Cu9NdSn4 in #140 / r2SCAN / mean atomic volume 16.1 Å³ per atom
GeNa2O6U in #84 / HSE06 / mean atomic volume 14.1 Å³ per atom
AlMg2Pt in #194 / r2SCAN+rVV10 / mean atomic volume 17.6 Å³ per atom
Ag3GeS4 in I-42m / r2SCAN+rVV10 / mean atomic volume 22.0 Å³ per atom
Ca7Ge6 in #62 / r2SCAN / mean atomic volume 25.6 Å³ per atom [lab value: volume 25.75 Å³/atom (diffraction)]
Ca3NPd in #221 / r2SCAN / mean atomic volume 21.8 Å³ per atom
Ag16Se8Sn7Te16W in #6 / r2SCAN+rVV10 / mean atomic volume 30.7 Å³ per atom
InPd7Si2 in #139 / r2SCAN / mean atomic volume 15.5 Å³ per atom
LiNiO4Sn in #74 / HSE06 / mean atomic volume 10.9 Å³ per atom
CsNdS2 in #194 / r2SCAN / mean atomic volume 31.4 Å³ per atom
IrN20Nb15 in #8 / r2SCAN / mean atomic volume 11.2 Å³ per atom
O4Sn2Ti in #135 / HSEsol / mean atomic volume 14.9 Å³ per atom
AlB2-type B2Nb / r2SCAN / mean atomic volume 9.2 Å³ per atom
Hg2S2TeZn in #36 / r2SCAN+rVV10 / mean atomic volume 26.1 Å³ per atom
AsInTe in #62 / r2SCAN+rVV10 / mean atomic volume 30.4 Å³ per atom
CrF6In3 in #31 / r2SCAN+U / mean atomic volume 18.3 Å³ per atom
Cu3NaSb2 in #166 / r2SCAN / mean atomic volume 20.3 Å³ per atom
Mg3S2Se in #164 / HSE06 / mean atomic volume 18.5 Å³ per atom
Ba2F6Zn in #139 / r2SCAN / mean atomic volume 15.1 Å³ per atom
CdC6O4N2H2 in #14 / r2SCAN+rVV10 / mean atomic volume 10.7 Å³ per atom [lab value: volume 11.26 Å³/atom (292 K, diffraction)]
Al2Ba3Ge3 in #62 / r2SCAN / mean atomic volume 29.5 Å³ per atom
C4Hf5Zr in #12 / r2SCAN / mean atomic volume 15.0 Å³ per atom
CdMg2Se3 in #12 / r2SCAN+rVV10 / mean atomic volume 21.1 Å³ per atom
monazite O4PPr / r2SCAN+rVV10 / mean atomic volume 12.4 Å³ per atom [lab value: volume 12.30 Å³/atom (diffraction)]